First-principles data

[r2SCAN] In6PAs5 (No. 156), -2.4% biaxial strain in the (0001) plane: strain normal to the (0001) plane = 1.447 %
[PBE] Sc4InB2N7 (No. 8), +1% biaxial strain in the (001) plane: longest distance from B to its first shell of neighbours = 1.421 Å, strain normal to the (001) plane = -0.894 %
[PBEsol] ScLuO3 (R32) (remark: doubtful): mean electron mass = 2.78 electron masses
[MACE-MPA-0 (machine-learned potential)] Nb4VCr2N7 (No. 12): lowest optical phonon at the zone centre (negative if imaginary) = -77.80 cm⁻¹
[r2SCAN] ordered Mg0.25Zn0.75O (No. 156), +2.4% biaxial strain in the (0001) plane: hole mass (harmonic mean over directions) = 0.950 m_e
[PBE+U] SrBiMnO4 (No. 5): volume = 15.0 Å³ per atom
[PBE] ErCoAgB2 (No. 119): density of states within about 0.2 eV of the Fermi level = 3.344 states/eV per atom, spin polarisation near the Fermi level = -77.86 %, largest spin moment on one atom = 2.585 μB
[HSE03] ordered Sn0.125Ge0.875 (No. 156), -1.5% biaxial strain in the (0001) plane: calculated band gap = 0.00 eV [measured: Sn0.125Ge0.875 (alloy, Fd-3m): band gap 0.46 eV (film, 295 K, photoluminescence peak)]